{"formula": "α-ThC2", "sg": "C2/c", "experiment": "volume 14.69 Å³/atom (diffraction)", "xc": "BLYP", "volume [Å³ per atom]": 16.5}
{"formula": "Cs2ZnGe3Te8", "sg": "P212121, orthorhombic", "experiment": "volume 35.86 Å³/atom (293 K, diffraction)", "xc": "B3LYP", "remark": "it relaxed far from the starting structure", "volume [Å³ per atom]": 45.1}
{"formula": "samarium monoaluminate perovskite", "experiment": "volume 10.46 Å³/atom (diffraction)", "xc": "r2SCAN+D3", "volume [Å³ per atom]": 10.3}
{"formula": "Ba6Al4(B6O13)(B6O14)(BO3)2", "sg": "P-1", "experiment": "volume 12.44 Å³/atom (290 K, diffraction)", "xc": "revPBE", "volume [Å³ per atom]": 13.4}
{"formula": "C15 YFe2", "xc": "BEEF-vdW", "volume [Å³ per atom]": 16.6}
{"formula": "Ba3Ho2P4S16", "sg": "Pbcn", "experiment": "volume 24.58 Å³/atom (293 K, diffraction)", "xc": "SCAN", "volume [Å³ per atom]": 25.0}
{"formula": "monoclinic copper germanium sulphide", "xc": "revPBE+D3", "volume [Å³ per atom]": 17.8}
{"formula": "pyrite-type platinum diarsenide", "experiment": "volume 17.70 Å³/atom (diffraction)", "xc": "HSEsol", "volume [Å³ per atom]": 17.4}